When CuMnO2 in P-1 ((100) biaxial strain, ε = +1.2%) is calculated with PBEsol, the cell volume per atom is 11 Å³ per atom. In the lab, unstrained CuMnO2 (C2/m) shows a volume of 11.38 Å³/atom (diffraction).
We ran PBE on Co4HfZrSi4 in Cmmm and found that its cell volume per atom is 13 Å³ per atom.
We ran SevenNet-l3i5 (machine-learned potential) on Ta2NbN3 in P-62m (under uniaxial strain of +2% in the [0001] direction) and found that its cell volume per atom is 12 Å³ per atom.
We ran PBE on clinopyroxene CaMgSi2O6 (under uniaxial strain of -1.5% in the [010] direction) and found that its cell volume per atom is 11 Å³ per atom. In experiments on unstrained CaMgSi2O6 (C2/c), the volume is 10.96 Å³/atom (297 K, diffraction).